Computed values

We ran r2SCAN on CoPd<sub>3</sub>Se<sub>6</sub> (R-3, #148) and found that its lattice constant a is 6.372 Å, its lattice constant c is 16.80 Å, its density is 7.184 g/cm³, its mean distance to the nearest neighbour is 2.445 Å and its mean distance from Pd to its 7 nearest neighbours is 2.617 Å.
When Re replacing Mo (ReMo) in ZrWMo<sub>2</sub>S<sub>8</sub> (P-6m2, #187) (1-in-6 replacement) is calculated with r2SCAN+rVV10, the density of states within about 0.4 eV of the Fermi level is 0.253 states/eV per atom.
We ran HISS+SOC on the (001) surface of CsLiCu2Br4 (I222) (13.5 Å film) and found that its calculated band gap is 4.50 eV.
We ran PBEsol on Mo replacing Hf (MoHf) (next to 6 N) in HfNbCN (P3m1, #156) (x_Mo = 25%) and found that its density of states within about 0.4 eV of the Fermi level is 0.397 states/eV per atom.
When Zr replacing Hf (ZrHf) (site 3 of 3) in Hf<sub>3</sub>NbMo<sub>2</sub>N<sub>6</sub> (R3, #146) (1-in-12 replacement) is calculated with r2SCAN (remark: doubtful), the substitution energy is 0.01 eV.
In experiments on undoped Li2IrO3 (C2/m), the band gap is 0.34 eV (optical conductivity onset). When Rh replacing Ir (RhIr) in α-lithium iridate (1-in-6 replacement) is calculated with HSE06, the calculated widest gap near the Fermi level is 1.531 eV and the calculated gap between filled and empty levels is 0.951 eV.
When LaY<sub>4</sub>Se<sub>5</sub> (R-3m, #166) is calculated with LDA, the density of states within about 0.4 eV of the Fermi level is 0.488 states/eV per atom.
When the (100) facet of TeO<sub>2</sub> (tellurium dioxide) (Ima2, #46) (thickness t = 10.4 Å) is calculated with LDA (remark: doubtful: the cells may differ in a second way, such as a distortion that only some of them made, so their differences needn't come from the stated change), the electron affinity is 4.53 eV.
When the neutral Mn vacancy (VMn) in YCuMnGe<sub>2</sub> (I-4m2, #119) (25 atoms per supercell) is calculated with r2SCAN+rVV10, the density of states within about 0.4 eV of the Fermi level is 0.379 states/eV per atom, the spin polarisation near the Fermi level is -27.57 %, the net spin moment of the cell is 15.28 μB and the largest spin moment on one atom is 3.709 μB.
We ran r2SCAN on a neutral Ni vacancy (site 3 of 3) in Ni7Sn (P-6m2) (24-atom cell) and found that its mean outward shift of the defect site's first shell of neighbours is -0.009 Å and its largest shift of a host atom is 0.174 Å.
When a sheet of Zr<sub>2</sub>TiS<sub>6</sub> (C2/m, #12) (2L) is calculated with rVV10, the electron affinity is 5.75 eV.
When In replacing Sn (InSn) in Ag<sub>2</sub>CuSnS<sub>4</sub> (I-4, #82) (1-in-4 replacement) is calculated with HSE06, the substitution energy is 0.53 eV.